Calculated properties

compound & symmetry & system & method & result & measured \\
\hline
AlZr₂Si₂(100) slab & Immm & film 5.8 angstroms in thickness & BEEF-vdW & density of electronic states g(E) within roughly 0.2 eV on either side of the Fermi level 0.809 states/eV per atom & - \\
LaRhAsO & P4/nmm & - & AM05 & density of electronic states g(E) within roughly 0.2 eV on either side of the Fermi level 0.582 states/eV per atom & - \\
AuPt & Cmmm & - & HSEsol & density of electronic states g(E) within roughly 0.2 eV on either side of the Fermi level 0.406 states/eV per atom; Fermi-surface average of vF 9.204 10⁵ m/s & - \\
Mn₂PrGe₂ & I4/mmm & - & MS-PBEl & density of electronic states g(E) within roughly 0.2 eV on either side of the Fermi level 0.767 states/eV per atom; spin polarization around the Fermi energy -6.94 %; largest on-site spin moment 2.240 Bohr magnetons & ordered moment 2.8 μB (for Mn, 2 K, neutron diffraction) \\